CaInGe (space group P63/mmc) / DFT (PBEsol) / density ρ: 5.433 g/cc / average nearest-neighbour interatomic distance: 2.977 Å / cell length a: 4.890 Å / unit-cell edge length c: 6.717 Å / mean distance between the indium site and the 3 closest atoms: 2.823 Å
NiSn (space group P63/mmc) / r2SCAN meta-GGA / density ρ: 8.665 g/cc / average nearest-neighbour interatomic distance: 2.563 Å / cell length a: 3.946 Å / unit-cell edge length c: 5.044 Å / mean distance between the nickel site and the 8 closest atoms: 2.583 Å; vs expt.: a = 4.048, c = 5.123 Å (NiAs type)
RbAgSeTe2 (space group C2/c) / r2SCAN meta-GGA / density ρ: 5.254 g/cc / average nearest-neighbour interatomic distance: 2.882 Å / cell length a: 7.027 Å / unit cell dimension b: 11.17 Å / unit-cell edge length c: 8.703 Å / ∠(a, c) of the conventional cell: 102.5 deg
BaAg3Si (space group R3m) / r2SCAN meta-GGA / density ρ: 6.806 g/cc / average nearest-neighbour interatomic distance: 2.692 Å / cell length a: 6.899 Å / unit-cell edge length c: 8.685 Å / mean distance between the silver site and the 4 closest atoms: 2.696 Å
TaPd2Ni (space group P4/mmm) / r2SCAN meta-GGA / density ρ: 13.13 g/cc / average nearest-neighbour interatomic distance: 2.708 Å / cell length a: 3.830 Å / unit-cell edge length c: 3.901 Å / mean distance between the palladium site and the 12 closest atoms: 2.725 Å
zinc sulfide (ZnS) (space group Pmmn) / r2SCAN meta-GGA / density ρ: 3.806 g/cc / average nearest-neighbour interatomic distance: 2.318 Å / cell length a: 3.824 Å / unit cell dimension b: 11.78 Å / unit-cell edge length c: 5.661 Å / mean distance between the zinc site and the 4 closest atoms: 2.343 Å; vs expt.: ZnS (phase not stated): density 4.079 g/cm³ (300 K)
Pd2In3 (space group P-3m1), under uniaxial strain of -1.2% in the [0001] direction / r2SCAN meta-GGA / density ρ: 9.299 g/cc / average nearest-neighbour interatomic distance: 2.735 Å / maximum first-shell In–neighbour separation r_max: 3.284 Å / mean lateral strain ε_lat: 0.442 %
CrB-type yttrium monosilicide / DFT (PBEsol) / density ρ: 4.612 g/cc / average nearest-neighbour interatomic distance: 2.703 Å / cell length a: 4.235 Å / unit cell dimension b: 10.46 Å / unit-cell edge length c: 3.804 Å / mean distance between the silicon site and the 2 closest atoms: 2.482 Å; vs expt.: density 4.53 g/cm³ (X-ray), a = 4.26, b = 10.53, c = 3.83 Å (orthorhombic Cmcm, 300 K, powder XRD, on the paper's own axes)
HfYB4 (space group Pmmm) / r2SCAN meta-GGA / density ρ: 7.846 g/cc / average nearest-neighbour interatomic distance: 2.075 Å / cell length a: 3.205 Å / unit cell dimension b: 3.652 Å / unit-cell edge length c: 5.617 Å / mean distance between the yttrium site and the 12 closest atoms: 2.636 Å
PtNi5 (space group P4/mmm) / r2SCAN meta-GGA / density ρ: 11.77 g/cc / average nearest-neighbour interatomic distance: 2.474 Å / cell length a: 2.586 Å / unit-cell edge length c: 10.30 Å / mean distance between the platinum site and the 12 closest atoms: 2.612 Å
ordered Sr0.5Ba0.5Al (space group Amm2) / DFT (PBEsol) / density ρ: 3.351 g/cc / average nearest-neighbour interatomic distance: 3.048 Å / cell length a: 4.567 Å / unit cell dimension b: 5.045 Å / unit-cell edge length c: 12.00 Å / mean distance between the barium site and the 6 closest atoms: 3.550 Å
VNb (space group Fd-3m) / DFT (PBEsol) / density ρ: 7.811 g/cc / average nearest-neighbour interatomic distance: 2.708 Å / cell length a: 6.254 Å / mean distance between the vanadium site and the 8 closest atoms: 2.708 Å